Calculated properties

[CHGNet 0.3.0 (machine-learned potential)] Ga4BAs5 [I-4m2, no. 119], uniaxial [100] strain of -2%: volume = 21.1 Å³/atom
[HSE06] PdSi (palladium monosilicide) [P4/nmm, no. 129]: lowest optical phonon at the zone centre (negative if imaginary) = 139.1 cm⁻¹
[PBEsol] CaBa2Te3 [P-3m1, no. 164]: mean electron mass = 0.34 m_e
[rVV10] Pt2ZrSe6 [P-3m1, no. 164]: calculated band gap = 0.00 eV
[PBEsol] Mg2CaP2 [P-3m1, no. 164], under uniaxial strain of -3.6% in the [0001] direction, other dimensions fixed (remark: without LO-TO splitting): top optical phonon = 335 cm-1
[HSE06] Mg2GeO4 (magnesium orthogermanate) [I-42m, no. 121]: volume = 13.4 Å³/atom; vs experimental value: Mg2GeO4 (Fd-3m): volume 10.01 Å³/atom (diffraction)
[CHGNet 0.3.0 (machine-learned potential)] A15 PtV3 [Pm-3n, no. 223], ε_biax = +2.4% in the (001) plane: lowest optical phonon at the zone centre (negative if imaginary) = 36.93 cm⁻¹
[PBEsol] Mo5Nb2V [I4/mmm, no. 139]: phonon-limited resistivity at 300 K = 4.7 μΩ cm
[r²SCAN+SOC] Cu4PdY [R3m, no. 160]: calculated band gap = 0.00 eV
[r²SCAN] Mo3Cu [Cmmm]: phonon-limited resistivity at 300 K = 10.8 μΩ cm
[PET-MAD-S 1.6 (machine-learned potential)] AgZnScY [P4mm, no. 99]: bulk modulus = 71 GPa
[r²SCAN] Cu4CdCaO6 [Pmm2, no. 25], ε_biax = -3% in the (100) plane (remark: without LO-TO splitting): top optical phonon = 620 cm-1
[HISS] HgNa2SiTe4 [I-42m, no. 121]: lowest optical phonon at the zone centre (negative if imaginary) = 30.81 cm⁻¹
[PET-OMat-S (machine-learned potential)] chalcopyrite magnesium silicon phosphide, uniaxial [100] strain of +1%: mean lattice thermal conductivity at 300 K = 16.95 W/(m K), lattice thermal conductivity across the c axis at 300 K = 17.47 W/(m K), lattice thermal conductivity along the c axis at 300 K = 15.90 W/(m K), mean lattice thermal conductivity at 300 K with a single isotope of each element = 17.26 W/(m K)
[r²SCAN] AgInTe2 (silver indium telluride) [R3m, no. 160]: energy of formation = -0.31 eV/atom; vs experimental value: AgInTe2 (I-42d): formation enthalpy -123 kJ/mol
[PBEsol] MnCuAgSiTe4 [I-4, no. 82]: volume = 27.7 Å³/atom
[r²SCAN+rVV10] SnBi2Se2Te2 [R3m], +1.6% biaxial strain in the (0001) plane, other dimensions held: energy relative to the unstrained cell = 4.853 meV/atom, mean in-plane stress, positive in tension = 1.504 GPa
[HSE06] Ru2LaAlGe2 [P4mm, no. 99]: density of states within about 0.2 eV of the Fermi level = 0.462 states/eV per atom
[BEEF-vdW] AlIn2Ca3 [P4/mmm, no. 123]: volume = 28.3 Å³/atom
[PBEsol] Fe3Ge [Pm-3n, no. 223]: energy of formation = -0.12 eV/atom
[AM05] SnZnAg2S3Se [P1, no. 1]: volume = 23.4 Å³/atom
[optB88-vdW] CaSrCl2Br2 [P-1, no. 2]: energy of mixing from SrClBr and CaClBr in the P21/m structure = 4.475 meV/atom
[rVV10] F [C2/m], at 1.5 GPa: lowest optical phonon at the zone centre (negative if imaginary) = 84.84 cm⁻¹
[PBEsol] MgSr2Sb2 [Cmc2_1, no. 36]: volume = 33.0 Å³/atom